First-principles data

Within DFT (PBEsol), Ca4AsP11 (P1) (+2% biaxial strain in the (100) plane, other dimensions held) (remark: doubtful) is found to have a static dielectric constant of 22.9. Cr3N2 (R-3m) (on the lattice of Mo3N2) was studied in r2SCAN meta-GGA, where its lowest optical phonon at the zone centre (negative if imaginary) equals 125.4 cm⁻¹. Within GFN1-xTB (tight binding), Cu2HgBrCl2I (P1) (-0.8% biaxial strain in the (001) plane) is found to have a lowest optical phonon at the zone centre (negative if imaginary) of 47.11 cm⁻¹. wolframite-type TaScO4 (P2/c) (-0.75% biaxial strain in the (010) plane) was studied in HSE06 hybrid DFT (remark: without LO-TO splitting), where its highest zone-center phonon frequency equals 848 cm⁻¹. AuSc2Hf (P4/mmm) was studied in r2SCAN+SOC, where its density of states within about 0.2 eV of the Fermi level equals 0.854 states/eV per atom and its mean Fermi velocity equals 2.918 10⁵ m/s. Within r2SCAN meta-GGA, MgS (Pmmn) (remark: without LO-TO splitting) is found to have a highest zone-center phonon frequency of 428 cm⁻¹. When MgS (Fm-3m) is measured, the highest zone-centre phonon is 240 cm⁻¹ (infrared spectroscopy). Within HSEsol, SnNi (P63/mmc) (-1.5% uniaxial strain along [0001]) is found to have a lowest optical phonon at the zone centre (negative if imaginary) of 142.9 cm⁻¹. V4Ti2CN5 (P3m1) (on the lattice of Ti2W4CN5) was studied in TM, where its net magnetic moment equals 0.18 μB per atom. Within rVV10, Zr2Sn3S7Se3 (P3m1) is found to have a lowest optical phonon at the zone centre (negative if imaginary) of 15.22 cm⁻¹. MgBa2SeO6 (Fm-3m) was studied in AM05, where its shear modulus (Hill average) equals 77.80 GPa, its Young's modulus (Hill average) equals 193.2 GPa, its elastic constant C11 equals 193.8 GPa, its elastic constant C12 equals 89.77 GPa and its elastic constant C44 equals 101.9 GPa. Within HISS, Cs2SeI4 (I4/mmm) (on the lattice of Cs2TeI4) (remark: without LO-TO splitting) is found to have a highest zone-center phonon frequency of 129 cm⁻¹. PtIr (P4/nmm) (on the lattice of FePt) was studied in r2SCAN meta-GGA (remark: doubtful: it relaxed to a cell whose proportions differ from the given one's by over 8%), where its density of states within about 0.2 eV of the Fermi level equals 1.216 states/eV per atom and its mean Fermi velocity equals 3.807 10⁵ m/s.